| formula | space group | case | theory | remark | result | experiment |
|---|---|---|---|---|---|---|
| Al2PAs | P-4m2 | - | GGA-PBEsol | - | hole mass (harmonic mean over directions) 0.281 m_e; shear modulus (Hill average) 42.74 GPa; Young's modulus (Hill average) 108.7 GPa; elastic constant C11 145.1 GPa; elastic constant C12 33.49 GPa | - |
| Pt | Fm-3m | - | MEAM (force field) | - | shear modulus (Hill average) 66.23 GPa; Young's modulus (Hill average) 184.6 GPa; elastic constant C11 358.6 GPa; elastic constant C12 254.6 GPa; elastic constant C44 77.83 GPa; Poisson's ratio (Hill average) 0.394 | shear modulus 64.2 GPa, Young's modulus 173 GPa (293 K, 99.9% Pt), C11 347 GPa (fcc), C12 251 GPa (fcc), C44 76.5 GPa (single crystal, 300 K), Poisson's ratio 0.38 (293 K) |
| Sr | Im-3m | - | DFT-LDA | - | volume 46 Å³/atom | Sr (Fm-3m): volume 56.32 Å³/atom (diffraction) |
| B2 LuAu | - | - | PBE+D3(BJ) | - | density of states within about 0.2 eV of the Fermi level 0.482 states/eV per atom; mean Fermi velocity 7.117 10⁵ m/s | - |
| BeZnSeTe | P3m1 | - | r2SCAN meta-GGA | - | mean electron mass 0.18 m_e | - |
| γ-CuBr | - | P = 0.5 GPa | GGA-PBEsol | - | bulk modulus 58 GPa | CuBr (zincblende, F-43m) at ambient pressure: bulk modulus 39 GPa |
| zincblende AlP | No. 216 | - | GGA-PBEsol | - | bulk modulus 87 GPa | bulk modulus 95 GPa |
| BePbSnSe3 | No. 156 | - | GGA-PBEsol | doubtful: the cell is unstable against strain in DFT | elastic constant C11 28.92 GPa; elastic constant C12 63.23 GPa; elastic constant C13 8.37 GPa; elastic constant C33 11.35 GPa; elastic constant C44 -18.34 GPa | - |
| ZnSe | - | - | LAK | - | calculated band gap 2.1 eV | band gap 2.8 eV (0 K) |
| KI | Fm-3m | - | r²SCAN+D3(BJ) | - | volume 43 Å³/atom | volume 43.78 Å³/atom (diffraction) |
| tetragonal BaWO4 | - | - | DFT-LDA | - | energy of formation -3.0 eV/atom | formation enthalpy -1634 kJ/mol (tetragonal) |
| Li2PdSb | No. 216 | - | GGA-PBEsol | - | bulk modulus 76 GPa | - |